Computed values

Measurements on Ti2Ga (P63/mmc) find a volume of 16.15 Å³/atom (diffraction). With PBEsol, we obtain for Ti2Ga [P63/mmc] an atomic volume of 16 Å^3/atom.
With LDA, we obtain for cubic Ba4S3O [Pm-3m] an atomic volume of 29 Å^3/atom.
When BaTe (Fm-3m) is measured, the volume is 42.62 Å³/atom (diffraction). Calculations on rock-salt BaTe with rSCAN yield an atomic volume of 44 Å^3/atom.
With PBE, we obtain for rhombohedral Ca3Ga3SnGe2H3 [R3] an atomic volume of 19 Å^3/atom.
In the lab, Sc3BIn (Pm-3m) shows a volume of 18.96 Å³/atom (diffraction). Calculations on antiperovskite Sc3BIn [Pm-3m] with LDA yield an atomic volume of 19 Å^3/atom.
With PBEsol, we obtain for rhombohedral HfZrN2 [R3m] an atomic volume of 15 Å^3/atom.
With PET-OMat-S (machine-learned potential), we obtain for gamma TiAl an atomic volume of 16 Å^3/atom.
Measurements on Rb (Im-3m) find a volume of 88.23 Å³/atom (77 K, diffraction). With PBE+SOC, we obtain for cubic Rb [Im-3m] an atomic volume of 74 Å^3/atom.
Calculations on tetragonal TaNbC2 [P4/mmm] with PBEsol yield an atomic volume of 11 Å^3/atom.
With GFN1-xTB (tight binding), we obtain for zinc-blende AlP an atomic volume of 22 Å^3/atom.
In experiments on Be (P63/mmc), the volume is 8.11 Å³/atom (diffraction). Calculations on hexagonal Be [P63/mmc] with r2SCAN yield an atomic volume of 8 Å^3/atom.
In experiments on Na2S (Fm-3m), the volume is 23.39 Å³/atom (diffraction). With PBE, we obtain for antifluorite Na2S an atomic volume of 24 Å^3/atom.